formula & space group & system & method & result & observed \\
\hline
ordered GaPSe1.5Te1.5 & P2/m, no. 10 & - & r2SCAN+D3(BJ) & electronic DOS in a window of about ±0.2 eV centered on the Fermi energy 0.260 states/eV per atom & - \\
W2MoRh & R-3m, no. 166 & using the W2MoCo cell parameters & PBEsol & electronic DOS in a window of about ±0.2 eV centered on the Fermi energy 1.072 states/eV per atom; mean magnitude of the group velocity on the Fermi surface 3.906 10⁵ m/s & - \\
ZnInGeAs3 & Cm, no. 8 & - & MACE-MPA-0 (machine-learned potential) & arithmetic mean of the Voigt and Reuss shear moduli 22.31 GPa; Hill-averaged Young's modulus 59.07 GPa; Poisson's ratio from the Hill-averaged bulk and shear moduli 0.324; polycrystalline longitudinal elastic wave velocity vl 4.074 km/s; aggregate shear-wave velocity VS 2.079 km/s; Debye temperature from elastic constants 235.3 K & - \\
Li4FeAs2 & Immm, no. 71 & - & HSE06 & electronic DOS in a window of about ±0.2 eV centered on the Fermi energy 0.232 states/eV per atom; spin polarization around the Fermi energy -7.24 %; largest local magnetic moment (spin contribution) 3.133 μB & - \\
CsZnCoH6 & P312, no. 149 & - & PBEsol & minimum optical phonon frequency ω_min at the Γ point (imaginary modes negative) 49.86 cm⁻¹; direction-averaged optical dielectric constant 4.602; mean long-wavelength refractive index 2.145 & - \\
3C-silicon carbide & - & under biaxial strain of +2% in the (111) plane & PET-OMAD-S (machine-learned potential) & mean atomic volume 10.7 A^3/atom & unstrained SiC (F-43m): volume 10.35 Å³/atom (diffraction) \\
CS2 & P42/mnm & - & DD-r2SCANH & calculated minimum vertical band gap 5.783 eV & - \\
InAl3N2As2 & Cm & at 3 GPa & PET-MAD-S 1.6 (machine-learned potential) & mean atomic volume 16.6 A^3/atom & - \\
ZnGa2AsPO7 & R3 & - & r2SCAN & electron band mass 0.69 m0 & - \\
WPt3 & R-3m, no. 166 & - & optB88-vdW & electronic DOS in a window of about ±0.2 eV centered on the Fermi energy 0.805 states/eV per atom & - \\
YBO2Se & Cmc2_1, no. 36 & ε_[010] = -1.2%, uniaxial & HSE06 & mean atomic volume 19.3 A^3/atom & - \\
Au4Si & I-42m, no. 121 & - & r2SCAN+rVV10 & electronic DOS in a window of about ±0.2 eV centered on the Fermi energy 0.102 states/eV per atom & - \\